With PBE, we obtain for Sn2Pb5Si in Pm a volume per atom of 38.8 Å3/atom.

Calculations on CdSnSiGeO7 in P1 with PBEsol yield a volume per atom of 12.5 Å3/atom.

Calculations on intermetallic MnFeCo in P3m1, no. 156 with PET-OMat-S (machine-learned potential) yield a volume per atom of 10.3 Å3/atom.

Calculations on Be2Cd4ZnHgSe8 in Cm, no. 8 with PW91 yield a volume per atom of 25.7 Å3/atom.

Calculations on the gallium indium oxide GaInO3 in R3c, no. 161 with PBEsol yield a volume per atom of 11.1 Å3/atom. Experiment gives GaInO3 (P63/mmc) a volume of 11.42 Å³/atom (diffraction).

Calculations on the yttrium scandium silicide Y2Sc2Si3 in P-6m2, no. 187 with PBEsol yield a volume per atom of 24.6 Å3/atom.

Calculations on intermetallic AuInSn in C2/m, no. 12 with r2SCAN yield a volume per atom of 23.9 Å3/atom.

Calculations on the rubidium zinc bromide RbZnBr3 in P63/mmc, no. 194 with PBE yield a volume per atom of 32.2 Å3/atom.